Calculations on CsKH2Br4 in I422, no. 97 with r2SCANh yield a volume per atom of 31.8 A^3/atom.
Calculations on CaYSeS in R3m, no. 160 with PET-MAD-S 1.6 (machine-learned potential) yield a volume per atom of 23.4 A^3/atom.
With DFT (r2SCAN), we obtain for ScTi2InN in P4/mmm, no. 123 a volume per atom of 15.7 A^3/atom.
Calculations on VNi in Pm-3m with PET-OMat-S (machine-learned potential) yield a volume per atom of 12.3 A^3/atom.
With DFT (PBEsol), we obtain for MoIr in P-6m2, no. 187 a volume per atom of 14.5 A^3/atom. Measurements on MoIr (Pmma) find a volume of 14.64 Å³/atom (diffraction).
With DFT (r2SCAN), we obtain for Y2GaP in C2/m, no. 12 a volume per atom of 24.4 A^3/atom.
With optB88-vdW, we obtain for Sc4C2SbAs in P-6m2, no. 187 a volume per atom of 17.3 A^3/atom.
With DFT (PBEsol), we obtain for Cd4SSeTe2 in I-42m, no. 121 a volume per atom of 30.1 A^3/atom.
Calculations on ZrGa2Ge in I4/mmm, no. 139 with PET-OMAD-S (machine-learned potential) yield a volume per atom of 17.0 A^3/atom.
Calculations on rutile magnesium fluoride (rutile-type starting structure) with DFT (PBEsol) yield a volume per atom of 10.9 A^3/atom. In experiments on it, the volume is 10.88 Å³/atom (diffraction).
Calculations on Hf2ZrAg in P4/mmm, no. 123 with DFT (LDA) yield a volume per atom of 19.6 A^3/atom.
With DFT (LDA), we obtain for Cs2OsZnC6N6 in Fm-3m, no. 225 a volume per atom of 17.9 A^3/atom.
Calculations on CdAlCl4 in P-1, no. 2 with r2SCAN+rVV10 yield a volume per atom of 26.7 A^3/atom.
With PET-OMAD-S (machine-learned potential), we obtain for AlB4N5 in R3m a volume per atom of 6.8 A^3/atom.
Calculations on chalcopyrite MgSnAs2 with PET-OMAD-S (machine-learned potential) yield a volume per atom of 27.6 A^3/atom.
Calculations on Na4Mg2Zn2Sb3As in Fmm2, no. 42 with hybrid DFT (HSE06) yield a volume per atom of 26.6 A^3/atom.